First-principles data

- scandium cobalt titanium silicide (ScCoTiSi2) (#12): PET-OMat-S (machine-learned potential) Hill shear modulus 86.05 GPa, VRH Young's modulus 213.7 GPa, Poisson's ratio (Voigt–Reuss–Hill average) 0.242, polycrystalline longitudinal sound velocity 7.404 km/s, S-wave velocity of the polycrystalline material 4.320 km/s, θD from the mean sound velocity 578.7 K
- W-V compound WV4 (#87): r2SCAN D_calc 9.312 g/cm3, average distance from each atom to its closest neighbor 2.602 Å, a-axis lattice constant 6.753 Å, lattice parameter c 3.031 Å, avg. NN distance at the V site (14 neighbors) 2.791 Å
- cubic calcium titanium oxide: HSE06 computed minimum direct band gap 3.940 eV [observed: CaTiO3 (orthorhombic perovskite, Pnma): smallest direct gap 3.5 eV (Gamma-Gamma, approximate)]
- cesium palladium magnesium bromide (Cs2PdMgBr6) (#139): DD-r2SCANH computed energy gap 2.65 eV
- Ca-Pd-Ag compound Ca5PdAg4 (#123): r2SCAN V/N 24.3 Å3/atom
- BaCaNH (P63mc): PBEsol (remark: doubtful: the cell is unstable against strain in DFT) second-order elastic constant C11 66.35 GPa, second-order elastic constant C12 73.76 GPa, second-order elastic constant C13 22.86 GPa, second-order elastic constant C33 80.64 GPa, second-order elastic constant C44 26.67 GPa
- pseudobrookite-type magnesium dititanate, +1.6% (010) biaxial strain, out-of-plane dimension fixed: PBEsol computed minimum direct band gap 2.800 eV [observed: unstrained MgTi2O5 (pseudobrookite, Cmcm): band gap 3.4 eV]
- α-strontium aluminate: PBEsol computed minimum direct band gap 4.263 eV [observed: band gap 6.5 eV]
- Ca3MgZn2N2As2 (#6): HSE06 onset energy of strong light absorption (abs. coeff. 10/μm) 2.835 eV, power reflection coefficient at 589 nm 25.86 %, refractive index at 589 nm 3.068, extinction coefficient at 589 nm 0.058, refractive index at 193 nm 1.623, extinction coefficient at 193 nm 1.851
- Pb7Se3Te4 (#166), R-3m-type order, 14% pairs of dissimilar atoms: PBEsol computed minimum direct band gap 0.364 eV
- palladium disulfide (#58): PET-OMat-S (machine-learned potential) V/N 18.0 Å3/atom [observed: PdS2 (Pbca): volume 18.99 Å³/atom (diffraction)]
- Y2MnS4 (Fd-3m), +2% uniaxial strain along [001]: PET-OMat-S (machine-learned potential) energy relative to the unstrained structure 1.577 meV per atom, stress along the uniaxial loading direction (positive for tension) 1.093 GPa
- GaIn3P2Sb2 (Amm2): r2SCAN V/N 28.7 Å3/atom
- Y-Ni-Ag compound YNiAg (#51): r2SCAN density of states within about 0.2 eV of the Fermi energy 0.719 states/eV per atom
- barium yttrium titanium oxide (BaYTi2O6) (#123): PBEsol ΔEf -3.25 eV atom⁻¹
- magnesium cerium palladium phosphide (MgCePd2P2) (#164): PBEsol ΔEf -1.00 eV atom⁻¹
- FeCoPd4Ni10 (C2/m), +0.5% uniaxial strain along [010]: PBEsol density of states within about 0.4 eV of the Fermi energy 1.283 states/eV per atom, spin polarisation near the Fermi level -52.17 %, largest single-site spin moment (m_max) 2.731 Bohr magnetons, energy relative to the unstrained structure 0.200 meV per atom, stress along the uniaxial loading direction (positive for tension) 1.069 GPa
- chromium rhodium germanide (CrRh2Ge) (#139): PBEsol D_calc 10.34 g/cm3, average distance from each atom to its closest neighbor 2.622 Å, a-axis lattice constant 3.875 Å, lattice parameter c 7.066 Å, avg. NN distance at the Ge site (12 neighbors) 2.661 Å
- V-Pt-Zn compound VPt3Zn2 (#123), -1.6% isotropic strain within the (001) plane: r2SCAN relative change in the (001) interplanar spacing 1.782 %
- scandium phosphide (#187): AM05 density of states within about 0.2 eV of the Fermi energy 0.166 states/eV per atom, average Fermi velocity 4.209 10⁵ m/s, energy relative to the NiAs-type phase 198.6 meV per atom
- Rb2PbBr4 (C2/m): HSE06 (remark: doubtful: it relaxed to a cell whose proportions differ from the given one's by over 8%) computed energy gap 3.76 eV
- LuAuAg (I4mm): MACE-MPA-0 (machine-learned potential) (remark: without LO-TO splitting) maximum zone-center phonon frequency (no LO-TO splitting) 137 cm-1
- hafnium palladium silicide (Hf3Pd4Si4) (#71): vdW-DF2 V/N 17.2 Å3/atom
- Ga2Al6N6AsP (#8), uniaxial [100] strain of +3%, laterally clamped: SOGGA computed energy gap 0.00 eV
- In4PSb3 (#121): r2SCAN computed energy gap 0.17 eV
- zirconium titanium palladium silicide (ZrTiPd2Si4) (#6), +1.5% (001) biaxial strain, out-of-plane dimension fixed: r2SCAN average distance from each atom to its closest neighbor 2.508 Å, shortest Ti–X distance (X in the first shell) 2.535 Å, longest Ti–neighbour distance in the first coordination sphere 2.949 Å
- mu-Nb7Co6, under uniaxial strain of +1.5% in the [11-20] direction: PET-OMat-S (machine-learned potential) energy relative to the unstrained structure 2.213 meV per atom, stress along the uniaxial loading direction (positive for tension) 3.256 GPa
- AlB2-type TaB2 (P6/mmm), +3% biaxial strain in the (10-10) plane: LDA power reflection coefficient at 589 nm 71.36 %, refractive index at 589 nm 1.893, extinction coefficient at 589 nm 4.251, refractive index at 193 nm 2.176, extinction coefficient at 193 nm 2.031
- C3H9ClSi (#11), +1% isotropic strain within the (100) plane: HSE06+D3 longest Cl–neighbour distance in the first coordination sphere 2.100 Å, relative change in the (100) interplanar spacing -0.370 %
- Sr2GeO4 (Ama2): LDA harmonic mean of the directional hole effective masses 1.017 m_0
- quaternary Heusler MnRhCoSn: PBEsol V/N 14.0 Å3/atom
- titanium tin platinum sulfide (TiSnPt2S8) (#12): GFN1-xTB (tight binding) harmonic mean of the directional hole effective masses 0.663 m_0